* SnTiS$_2$Se$_2$ (space group #156): rVV10 C$_{44}$ 8.20 GPa, polycrystalline Poisson's ratio ν (Hill average) 0.275
* Mg$_4$Cu$_4$S$_5$Se$_3$ (space group #160): PET-OMat-S (machine-learned potential) C$_{44}$ 2.83 GPa, polycrystalline Poisson's ratio ν (Hill average) 0.432
* CaMnPb (space group #129): PET-OMat-S (machine-learned potential) (remark: not the ground state) C$_{44}$ 24.98 GPa, polycrystalline Poisson's ratio ν (Hill average) 0.254, polycrystalline longitudinal elastic wave velocity v$_l$ 3.376 km/s, v$_t$ (polycrystal) 1.938 km/s, Θ$_D$ (elastic) 215.7 K
* FePd (space group #166): PET-OMat-S (machine-learned potential) C$_{44}$ 60.33 GPa, polycrystalline Poisson's ratio ν (Hill average) 0.327, polycrystalline longitudinal elastic wave velocity v$_l$ 4.984 km/s, v$_t$ (polycrystal) 2.528 km/s, Θ$_D$ (elastic) 351.0 K
* wurtzite InSb (space group P63mc): PBE (remark: doubtful) C$_{44}$ 15.57 GPa, polycrystalline Poisson's ratio ν (Hill average) 0.293, empirically estimated Vickers hardness 2.699 GPa, polycrystalline longitudinal elastic wave velocity v$_l$ 3.357 km/s, v$_t$ (polycrystal) 1.816 km/s, Θ$_D$ (elastic) 182.3 K [observed: InSb (F-43m): Knoop hardness 2.16 GPa, longitudinal speed of sound 3.59 km/s (293 K), transverse speed of sound 1.91 km/s (293 K); InSb (sphalerite, F-43m): Poisson's ratio 0.27; InSb (zincblende, F-43m): Debye temperature 200 K (from elastic constants)]
* bcc Ta: PBEsol C$_{44}$ 77.44 GPa, polycrystalline Poisson's ratio ν (Hill average) 0.350, polycrystalline longitudinal elastic wave velocity v$_l$ 4.210 km/s, v$_t$ (polycrystal) 2.022 km/s, Θ$_D$ (elastic) 260.0 K [observed: C44 82.5 GPa (single crystal), Poisson's ratio 0.35 (bcc, soft annealed), longitudinal speed of sound 4100 m/s (bcc), transverse speed of sound 2036 m/s (293 K), Debye temperature 240 K (calorimetric, limit at 0 K)]
* In$_4$AlN$_5$ (space group #160): MACE-MPA-0 (machine-learned potential) C$_{44}$ 44.31 GPa
* RePt$_9$ (space group #187): PET-OMat-S (machine-learned potential) C$_{44}$ 34.11 GPa
* CuZnO2 (space group P3m1): SevenNet-0 (machine-learned potential) C$_{44}$ 21.86 GPa, polycrystalline Poisson's ratio ν (Hill average) 0.413, polycrystalline longitudinal elastic wave velocity v$_l$ 5.264 km/s, v$_t$ (polycrystal) 2.023 km/s, Θ$_D$ (elastic) 297.9 K
* S (space group #152): PET-OMat-S (machine-learned potential) C$_{44}$ 0.86 GPa, polycrystalline Poisson's ratio ν (Hill average) 0.236 [observed: S (amorphous, glassy): Poisson's ratio 0.379 (273 K)]
* ZrWN2 (space group P-3m1): SevenNet-l3i5 (machine-learned potential) C$_{44}$ 102.9 GPa, polycrystalline Poisson's ratio ν (Hill average) 0.350, polycrystalline longitudinal elastic wave velocity v$_l$ 6.539 km/s, v$_t$ (polycrystal) 3.139 km/s, Θ$_D$ (elastic) 466.4 K
* Na$_6$MnO$_4$ (space group #186): PET-OMat-S (machine-learned potential) C$_{44}$ 21.51 GPa, polycrystalline Poisson's ratio ν (Hill average) 0.318, polycrystalline longitudinal elastic wave velocity v$_l$ 5.294 km/s, v$_t$ (polycrystal) 2.736 km/s, Θ$_D$ (elastic) 376.7 K
* HfMoN2 (space group P-6m2): PET-OMat-S (machine-learned potential) C$_{44}$ 118.1 GPa, polycrystalline Poisson's ratio ν (Hill average) 0.311, polycrystalline longitudinal elastic wave velocity v$_l$ 6.220 km/s, v$_t$ (polycrystal) 3.260 km/s, Θ$_D$ (elastic) 491.9 K
* SnGe (space group #186): LDA C$_{44}$ 29.10 GPa, polycrystalline Poisson's ratio ν (Hill average) 0.235, empirically estimated Vickers hardness 5.415 GPa, polycrystalline longitudinal elastic wave velocity v$_l$ 4.215 km/s, v$_t$ (polycrystal) 2.479 km/s, Θ$_D$ (elastic) 271.9 K
* In$_5$ScN$_6$ (space group #157): GFN1-xTB (tight binding) C$_{44}$ 18.42 GPa
* C1 Hf2 Mo1 N2 (space group P3m1): PET-MAD-S 1.6 (machine-learned potential) C$_{44}$ 139.1 GPa, polycrystalline Poisson's ratio ν (Hill average) 0.280, polycrystalline longitudinal elastic wave velocity v$_l$ 5.669 km/s, v$_t$ (polycrystal) 3.134 km/s, Θ$_D$ (elastic) 461.9 K